| Crystal | Space group | Case | Theory | Remark | Result | experiment |
|---|---|---|---|---|---|---|
| Fe2P-type BaCl$_2$ | - | -1.5% uniaxial strain along [11-20] | SevenNet-l3i5+D3(BJ) (machine-learned potential) | - | volume 29 Å³ per atom | unstrained BaCl2 (Fm-3m): volume 32.95 Å³/atom (diffraction) |
| CdPbSeTe | R3m, #160 | - | WC | doubtful: the gap is so narrow that the bands may be crossed or inverted | calculated band gap 0.0 eV | - |
| CrF$_4$Li | I4$_1$/amd, #141 | - | MACE-MPA-0 (machine-learned potential) | - | volume 12 Å³ per atom | - |
| rock-salt CHf | Fm$\bar{3}$m, #225 | - | PBE | without LO-TO splitting | highest zone-center phonon 426 cm⁻¹ | - |
| Au3CuNi2Sn2 | Amm2 | -3.6% uniaxial strain along [100] | PET-OMat-S (machine-learned potential) | - | energy relative to the unstrained cell 5.194 meV/atom; uniaxial stress, positive in tension -2.588 GPa | - |
| BaBiNaO$_6$Ti | F$\bar{4}$3m, #216 | +1% uniaxial strain along [001] | PBE | - | density 6.187 g/cm³; mean distance to the nearest neighbour 2.176 Å; shortest distance from O to its first shell of neighbours 1.973 Å; longest distance from O to its first shell of neighbours 2.127 Å; mean transverse strain -0.213 % | - |
| As$_3$BiMg$_6$ | R$\bar{3}$m, #166 | -0.75% biaxial strain in the (0001) plane | PET-OMat-S (machine-learned potential) | - | energy relative to the unstrained cell 0.528 meV/atom; mean in-plane stress, positive in tension -0.468 GPa | - |
| AlAs | - | - | PET-OMAD-S (machine-learned potential) | - | volume 23 Å³ per atom | volume 22.67 Å³/atom (diffraction) |
| Os$_2$Si$_3$ | Pbcn, #60 | +3% biaxial strain in the (001) plane, other dimensions held | PBE0@PBE | - | calculated smallest direct gap 2.490 eV | unstrained Os2Si3 (Pbcn): band gap 2.3 eV (direct, approximate) |
| Al$_4$MgO$_8$Pb | F$\bar{4}$3m, #216 | - | r²SCAN | - | shear modulus (Hill average) 46.75 GPa; Young's modulus (Hill average) 129.3 GPa; elastic constant C11 239.6 GPa; elastic constant C12 156.0 GPa; elastic constant C44 50.38 GPa | - |
| GeRu | Pm$\bar{3}$m, #221 | on the lattice of RuSi | HSE06 | - | calculated band gap 0.0 eV | unstrained GeRu (B20 cubic, P213): band gap 0.15 eV (ceramic, electrical resistivity) |
| Al$_2$Ti | Immm, #71 | on the lattice of NiAl2 | PBE | - | lowest optical phonon at the zone centre (negative if imaginary) 305.7 cm⁻¹ | - |
| C$_3$HfTa$_2$ | Immm, #71 | +2.25% biaxial strain in the (001) plane | PBEsol | - | longest distance from Ta to its first shell of neighbours 2.295 Å; strain normal to the (001) plane -1.233 % | - |
| MoSe$_8$TaW$_2$ | P3m1, #156 | - | PBE+D3(BJ) | - | density 8.744 g/cm³; mean distance to the nearest neighbour 2.549 Å; lattice constant a 3.317 Å; lattice constant c 25.43 Å; mean distance from the Ta site to its 6 nearest neighbours 2.574 Å | - |
| AgAu$_2$In$_2$ | P3m1, #156 | - | r2SCAN+rVV10 | doubtful | density of states within about 0.2 eV of the Fermi level 0.321 states/eV per atom | - |
| stibnite (S$_3$Sb$_2$) | Pnma, #62 | on the lattice of Sb2Se3 | PBE+D3(BJ) | doubtful | mean electronic relative permittivity 11.74; long-wavelength refractive index (mean over directions) 3.427 | unstrained S3Sb2 (Pnma): electronic permittivity 9.5 (along c, 320 K, infrared reflectance), refractive index 3.308 (at 1550 nm, crystalline state, ellipsometry) |
| chalcopyrite As$_2$MgSi | - | - | PET-OMat-S (machine-learned potential) | - | volume 24 Å³ per atom | - |
| Ni$_2$SbW | Fm$\bar{3}$m, #225 | - | PBE | - | density 12.08 g/cm³; mean distance to the nearest neighbour 2.663 Å; lattice constant a 6.150 Å; mean distance from the W site to its 8 nearest neighbours 2.663 Å | - |
| Ag$_2$C$_2$MgO$_6$ | R$\bar{3}$, #148 | - | LDA | - | calculated band gap 1.2 eV | - |
| GdTiGe | I4/mmm | -2% biaxial strain in the (001) plane | PBEsol | - | lattice constant a 3.922 Å; lattice constant c 15.68 Å; density 7.647 g/cm³; mean distance to the nearest neighbour 2.778 Å; shortest distance from Gd to its first shell of neighbours 2.919 Å; longest distance from Gd to its first shell of neighbours 3.593 Å | unstrained GdTiGe (I4/mmm): a = 4.08, c = 15.45 Å (diffraction) |
| AsBrLi$_2$Rb$_2$ | R3m, #160 | - | LDA | doubtful: the gap is so narrow that the bands may be crossed or inverted | calculated band gap 0.1 eV | - |
| Co$_9$NbTi$_2$ | Cmmm, #65 | +2.4% uniaxial strain along [100] | r²SCAN | - | lattice constant a 5.157 Å; lattice constant b 15.11 Å; lattice constant c 3.519 Å; density 8.711 g/cm³; mean distance to the nearest neighbour 2.501 Å; shortest distance from Nb to its first shell of neighbours 2.536 Å | - |
| HfMgO$_6$SnZn | R3, #146 | +1.2% uniaxial strain along [0001] | r²SCAN | - | energy relative to the unstrained cell 1.011 meV/atom; uniaxial stress, positive in tension 2.602 GPa | - |
| B$_2$Co$_5$CrTa$_2$ | P4/mbm, #127 | - | PBE | - | volume 11 Å³ per atom | - |
| carobbiite (FK) | - | - | PW91 | - | shear modulus (Hill average) 17.94 GPa; Young's modulus (Hill average) 44.81 GPa; elastic constant C11 62.81 GPa; elastic constant C12 13.24 GPa; elastic constant C44 14.42 GPa | shear modulus 16 GPa, Young's modulus 41 GPa, C11 65.6 GPa (NaCl type, single crystal, 298 K), C12 14.6 GPa (single crystal, 300 K), C44 12.65 GPa (single crystal, 240 K) |
| AlGaP$_2$ | Cm, #8 | +2.4% uniaxial strain along [010], other dimensions held | GFN1-xTB (tight binding) | - | energy relative to the unstrained cell 4.668 meV/atom; uniaxial stress, positive in tension 2.776 GPa | - |
| VS2 | - | sheet, +0.8% biaxial strain in its plane | LDA | - | work function 5.7 eV | - |
| Ge$_6$WZr$_2$ | C222, #21 | +3% shear strain between [100] and [010] | PBEsol | - | density of states within about 0.2 eV of the Fermi level 0.276 states/eV per atom; energy relative to the unstrained cell 4.935 meV/atom; shear stress 3.229 GPa | - |
| Ga$_3$Y | Pm$\bar{3}$m, #221 | - | SCAN | - | density of states within about 0.2 eV of the Fermi level 0.380 states/eV per atom; mean Fermi velocity 8.065 10⁵ m/s | - |
| CoNi$_3$Pt$_4$Si$_8$ | Pm, #6 | +1.6% uniaxial strain along [001] | PBE | - | volume 14 Å³ per atom | - |
| GeO$_4$Si | Cmmm, #65 | +3% biaxial strain in the (001) plane | PBEsol | - | longest distance from Ge to its first shell of neighbours 2.004 Å; strain normal to the (001) plane -1.540 % | - |
| CdTe$_2$Zn | R3m, #160 | - | PBE | - | calculated band gap 0.6 eV | - |